Calculated properties

crystal & symmetry & method & V/N [Å3/atom] & measured \\
\hline
orthorhombic VO(OH)$_2$ & Imm2 & r2SCAN+U+rVV10 & 8.3 & - \\
TlF-I & - & optB86b-vdW & 22.4 & volume = 21.91 Å³/atom (diffraction) \\
Sr3Lu8CdO16 & Pm & HSE06 & 13.8 & - \\
hexagonal CsNiTe$_3$ & P6$_3$/mmc & r2SCAN+rVV10 & 34.0 & - \\
monoclinic TlBiSeI$_2$ & P2$_1$/m & rev-vdW-DF2 & 37.7 & - \\
monoclinic Rb$_4$SnSeCl$_4$ & P2$_1$/m & r2SCAN+rVV10 & 34.0 & - \\
AgMn3Se4 & I-42m & r2SCAN+rVV10 & 24.9 & - \\
S$_4$Tc$_2$Zn & I$\bar{4}$m2 & r²SCAN & 17.6 & - \\
cubic AlZrF$_6$ & Fm$\bar{3}$m & PBE & 15.6 & - \\
orthorhombic SrNiPd$_4$Ge$_3$ & Cmcm & r²SCAN & 17.6 & - \\
orthorhombic TlBaAsO$_4$ & Pnma & HSEsol & 16.9 & - \\
tetragonal BaLuRu$_4$Ge$_4$ & P4/mmm & r²SCAN & 19.3 & - \\
tetragonal Rb$_2$CrCl$_4$ & I4/mmm & r²SCAN & 28.8 & volume = 29.78 Å³/atom (diffraction) \\
orthorhombic RbCrH$_2$S & Cmcm & r²SCAN & 20.5 & - \\
hexagonal MnNiAs & P$\bar{6}$2m & r2SCAN+rVV10 & 13.5 & - \\
CsInI3 & Pnma & r2SCAN+rVV10 & 44.0 & - \\